r2SCAN+D3(BJ) predicts that LuHI2 (space group P6_3/mmc, No. 194) (uniaxial strain ∥ [11-20]: +1.6%) has a volume per atom of 25.7 Å3/atom. PBEsol predicts that Mg5Hg2Se7 (space group R3m, No. 160) has a calculated band gap of 0.55 eV. SCAN gives MoAlF6 (space group Fm-3m, No. 225) a net spin moment of 0.38 μB/atom. r2SCAN predicts that LuHgSn2 (space group P4/nmm, No. 129) (with the lattice vectors of LuGaSn2) (remark: doubtful) has a D(E) averaged from about 0.2 eV below to about 0.2 eV above EF of 0.372 states/eV per atom. r2SCAN gives La3RhCd3Sn2 (space group P-62m, No. 189) an enthalpy of formation of -0.73 eV per atom. Experiment gives V3Sn (Pm-3n) a band gap of 0 eV (a metal, no gap). HSE12s predicts that A15 V3Sn (space group Pm-3n, No. 223) has a calculated band gap of 0.00 eV. HSE06 gives BaPb2Te3 (space group P-3m1, No. 164) a theoretical density of 6.896 g/cm³, an average nearest-neighbour interatomic distance of 3.321 Å, an a of 4.729 Å, a lattice parameter c of 23.24 Å and a Pb-site bond length averaged over the 6 nearest neighbours of 3.292 Å. PBEsol gives PtSbSe (space group P3m1, No. 156) a volume per atom of 21.3 Å3/atom. SevenNet-l3i5 (machine-learned potential) predicts that LiMg2AlSe4 (space group I-4, No. 82) has a volume per atom of 25.2 Å3/atom. r2SCAN gives PbCd2SeTe2 (space group P3m1, No. 156) (0.5 GPa) a calculated band gap of 0.77 eV. CHGNet 0.3.0+D3(BJ) (machine-learned potential) gives Sc3Ga3WO12 (space group R3, No. 146) a minimum optical phonon frequency ω_min at the Γ point (imaginary modes negative) of -27.15 cm-1. rMGGAC predicts that C2F6Hg2O6S2 (space group P-1, No. 2) (remark: doubtful) has an electron band mass of 5.19 m_0. PET-OMat-S (machine-learned potential) predicts that In6GaN7 (space group R3, No. 146) (uniaxial strain ∥ [1-100]: +1.2%) has a volume per atom of 15.5 Å3/atom. PBEsol gives Ni5Cu2Au2 (space group Immm, No. 71) (+1% equibiaxial strain in (001)) a maximum first-shell bond length around nickel of 2.671 Å and a lattice strain Δd/d0 of the (001) planes of -0.879 %. rVV10 gives InSeS (space group C2/m, No. 12) (remark: without LO-TO splitting) a highest phonon wavenumber at q = 0 (without LO–TO splitting) of 291 cm-1. r2SCAN predicts that Ga5AlB2N8 (space group P3m1) (at 6 GPa) has an electron band mass of 0.33 m_0. r2SCAN+D3(BJ) predicts that Zr3PtS6Se2 (space group P3m1, No. 156) has a theoretical density of 4.983 g/cm³, an average nearest-neighbour interatomic distance of 2.541 Å, an a of 3.669 Å, a lattice parameter c of 23.41 Å and a Zr-site bond length averaged over the 6 nearest neighbours of 2.580 Å. r2SCAN gives Sc2Mn4SiGeC2 (space group Amm2) an a of 6.979 Å, a unit cell dimension b of 3.539 Å, a lattice parameter c of 10.59 Å, a theoretical density of 5.517 g/cm³, an average nearest-neighbour interatomic distance of 2.054 Å and a smallest first-neighbour distance of carbon of 1.797 Å. HSE06 gives Mg4CdZnS6 (space group P2/m, No. 10) (4 GPa) a calculated min. direct gap of 2.839 eV and a hole eff. mass (directional harmonic avg.) of 0.731 m_0. PBEsol gives face-centered cubic Au (-0.75% equibiaxial strain in (111)) a D(E) averaged from about 0.2 eV below to about 0.2 eV above EF of 0.285 states/eV per atom, a ⟨vF⟩ of 13.40 10⁵ m/s and a mean in-plane stress σ∥ (positive = tensile) of -1.115 GPa. PBEsol gives Hf5Ru4Co (space group P4/mmm) a D(E) averaged from about 0.2 eV below to about 0.2 eV above EF of 0.412 states/eV per atom. HSE06 predicts that Mg4MnPd5 (space group P4/mmm, No. 123) (remark: not the ground state) has a near-EF spin polarization of 1.25 % and a maximum local spin moment of 4.494 μB. Experiment gives BiOF (P4/nmm) a volume of 14.66 Å³/atom (diffraction). PET-OMat-S (machine-learned potential) predicts that BiOF (space group R-3m, No. 166) has a volume per atom of 15.9 Å3/atom. vdW-DF2 gives CoV2S6 (space group C2/m, No. 12) a D(E) averaged from about 0.2 eV below to about 0.2 eV above EF of 0.737 states/eV per atom.